DFT results

- intermetallic ZrZnPbAl [Pmmm]: PBEsol lowest optical-branch frequency at the BZ center (negative for an imaginary mode) 94.37 cm^-1
- CrAu6In [P4/mmm], no spin: rSCAN (remark: doubtful: it includes the strain energy of another functional's geometry) energy relative to the FM-initialized state 2572 meV per Cr atom
- lead zinc oxide PbZn₂O₃ [Immm]: PBEsol compression modulus 137 GPa
- SrRhHgGa2 [P4/mmm]: vdW-DF3-opt2 density of electronic states g(E) within roughly 0.2 eV on either side of the Fermi level 0.565 states/eV per atom
- yttrium molybdenum oxide Y₅Mo₂O₁₂ [C2/m], +3% [100] uniaxial strain: r2SCAN cell volume per atom 13 Å3/atom [observed: unstrained Y5Mo2O12 (C2/m): volume 13.10 Å³/atom (diffraction)]
- ordered ZnS₀.₅Se₀.₅ [I-42d]: HSE06 calculated minimum direct band gap 2.920 eV
- yttrium silver selenide YAgSe₂ [R-3m]: SevenNet-0 (machine-learned potential) elastic stiffness constant C44 3.53 GPa, Poisson's ratio νH in the Hill approximation 0.427, longitudinal wave speed cL in a polycrystal 3.407 km s⁻¹, vt (polycrystal) 1.215 km s⁻¹, Debye temperature from elastic constants 141.7 K
- strontium calcium nickel fluoride SrCaNi₄F₁₂ [C2/m], (001)-plane biaxial strain: -1%: CHGNet 0.3.0 (machine-learned potential) cell volume per atom 14 Å3/atom